| formula | space group | experiment | theory | average volume per atom [Å³ per atom] |
|---|---|---|---|---|
| Sr23CuNb4O32 | Cm | - | r²SCAN | 17.3 |
| YNi2Al3 | P6/mmm | - | r²SCAN | 15.7 |
| CuSb3 | R-3m | - | r²SCAN+rVV10 | 23.7 |
| titanium manganese gallium carbide (TiMn₂GaC₂) | P6₃/mmc | - | r²SCAN | 11.0 |
| ThGa2 | I41/amd | volume 22.10 Å³/atom (diffraction) | r²SCAN | 22.2 |
| calcium aluminum antimonide (Ca₅Al₂Sb₆) | Pbam | - | HSE06+D3 | 27.4 |
| In2SeS2 | I41md | - | HSE | 31.7 |
| potassium metathioborate | R3̄c | volume 24.41 Å³/atom (diffraction) | r²SCAN+rVV10 | 23.9 |
| Pt-Tl compound PtTl | P6₃/mmc | - | r²SCAN | 21.8 |
| Ag₂Se₃SnTeZn | Cm | - | r²SCAN+rVV10 | 27.2 |
| ScInO3 | R-3 | - | r²SCANh | 12.1 |
| Nd-Cu-Ga compound NdCu₂Ga₂ | I4/mmm | - | r²SCAN | 17.7 |
| Bi₄GeTe₇ | P3̄m1 | - | r²SCAN+D4 | 33.9 |
| Sr2PtAs2 | C2/m | - | r²SCAN | 25.9 |
| Sc-V-Pd compound Sc₂VPd₉ | P4/mmm | - | r²SCAN | 15.3 |
| calcium iridium gallium germanide (CaIr₂GaGe) | I4mm | - | r²SCAN | 18.0 |